Computed values

| formula | space group | case | theory | remark | result | experimental value |
|---|---|---|---|---|---|---|
| wurtzite AlP | P63mc | (10-10) surface, 13.4 Å film | HSE06@PBE | - | calculated band gap 2.50 eV | bulk AlP (F-43m): band gap 2.5 eV (0 K) |
| orthorhombic TiSi(010) slab | Cmmm | 6.3 Å film | DFT (PBE) | - | γ_surf 1.11 J m-2 | - |
| NiSi | - | (001)-oriented film, about 8 Å thick, with Ge for the outermost Si | DFT (PBEsol) | - | N(E) within ~0.2 eV of E_F 0.377 states/eV per atom | - |
| orthorhombic ordered Zr0.5Ti0.5Si2(010) slab | Amm2 | 5.4 Å film | DFT-LDA | doubtful: it includes the strain energy of another functional's geometry | γ_surf 2.37 J m-2 | - |
| NbV3O8 | Cmmm | neutral O vacancy (site 3 of 3), 24-atom cell | DFT (PBEsol) | - | N(E) within ~0.4 eV of E_F 0.534 states/eV per atom; spin polarization near the Fermi level 34.84 %; total magnetic moment per cell 8.466 μB; largest single-site spin moment (m_max) 1.212 μB | - |
| ordered Ta0.5Nb0.5 | - | (010)-oriented film, about 14 Å thick ({110} on the underlying cubic axes) | DFT (PBEsol) | - | E_vac − E_F 4.71 eV | - |
| BN | F-43m | - | PW91 | doubtful: it includes the strain energy of another functional's geometry | formation energy per atom -1.21 eV atom⁻¹ | formation enthalpy -266.9 kJ/mol (powder, 298.15 K, fluorine bomb calorimetry) |
| TiMo4 | I4/m | (110) surface, 5.0 Å film | DFT-LDA | doubtful: it includes the strain energy of another functional's geometry | γ_surf 3.73 J m-2 | - |
| tetragonal TiWRu2(110) slab | P4/mmm | 8.4 Å film | DFT-LDA | doubtful: it includes the strain energy of another functional's geometry | γ_surf 2.87 J m-2 | - |
| tetragonal CaCrO4(110) slab | I4_1/amd | 7.8 Å film | MS2 | doubtful | conduction band minimum below the vacuum level 5.23 eV | - |
| monoclinic CrBr2 | C2/m | - | r2SCAN+rVV10 | not the ground state | atomic volume 26.7 Å³ per atom | - |
| monoclinic Cs3P2Br7Cl2 | Cm | - | DFT (PBEsol) | - | atomic volume 31.7 Å³ per atom | - |
| tetragonal Hf2TiC3 | I4/mmm | - | r2SCAN+rVV10 | - | N(E) within ~0.2 eV of E_F 0.123 states/eV per atom | - |
| Ga2TeSe | R3m | sheet, 2 layers | PBE+D3(BJ) | doubtful | ionization potential 5.46 eV | - |
| monoclinic Ga3Al2InSb6 | Cm | - | MACE-MPA-0 (machine-learned potential) | - | elastic-constant Debye temperature T_D 173.8 K | - |
| tetragonal Ba2ZrSnO6 | P4/mmm | - | r2SCAN meta-GGA | - | lattice parameter a 4.182 Å; unit cell dimension c 8.302 Å | - |